Calculated properties

With AM05, we obtain for L21 Ru2MnGa a formation energy of -0.2 eV/atom.
Calculations on orthorhombic perovskite SrHfO3 (No. 62) with BEEF-vdW yield a formation energy of -3.4 eV/atom. Experimentally, it has a formation enthalpy of -426.26 kcal/mol (298 K).
Calculations on beta-NaFeO2-type LiGaS2 with r²SCANh yield a formation energy of -1.2 eV/atom.
Calculations on the barium bismuth indium selenide Ba2BiInSe5 (No. 36) with vdW-DF3-opt2 yield a formation energy of -1.3 eV/atom.
Calculations on MgCu2-type ZrFe2 with PBE yield a formation energy of -0.3 eV/atom. As measured, it has a formation enthalpy of -75 kJ/mol, or -0.2591 eV/atom (298.15 K, value recommended from a review of earlier thermodynamic measurements).
With HSE06+D3, we obtain for 3R-ZrCl2 (R3m) a formation energy of -1.9 eV/atom. Experimentally, ZrCl2 (phase not stated) has a formation enthalpy of -502 kJ/mol (298.15 K).
Calculations on cyanospinel K2Zn(CN)4 with r²SCAN+D3 yield a formation energy of -0.2 eV/atom. Experimentally, it has a formation enthalpy of -100 kJ/mol (298 K).
With PBE0, we obtain for Hf2Au intermetallic (No. 139) a formation energy of -0.5 eV/atom.
With PBE, we obtain for fluorite CdF2 (No. 225) a formation energy of -2.2 eV/atom. In experiments on it, the formation enthalpy is -2.42 eV/atom (298 K, thermochemical tables).
Calculations on Ruddlesden–Popper Sr3Ti2O7 with HSE06 yield a formation energy of -3.2 eV/atom.
With r2SCAN, we obtain for the cobalt tantalum oxide CoTa2O6 (No. 136) a formation energy of -2.7 eV/atom.
With r²SCANh, we obtain for CdCl2-type NiCl2 (No. 166) a formation energy of -1.3 eV/atom. Experiment gives NiCl2 (R-3m) a formation enthalpy of -305 kJ/mol (trigonal, 298 K).
Calculations on the aluminum iodide AlI3 (No. 14) with HSE06 yield a formation energy of -0.8 eV/atom. When it is measured, the formation enthalpy is -302.9 kJ/mol (polycrystal, 298.15 K, solution calorimetry).
Calculations on Li2In2SiSe6 (No. 9) with HSE06 yield a formation energy of -0.9 eV/atom.
Calculations on B2 TiCo with AM05 yield a formation energy of -0.4 eV/atom. Experimentally, it has a formation enthalpy of -82.6 kJ/mol (298 K, direct synthesis calorimetry).
With HSEsol, we obtain for red bronze KMo3O9 (C2/m) a formation energy of -2.0 eV/atom.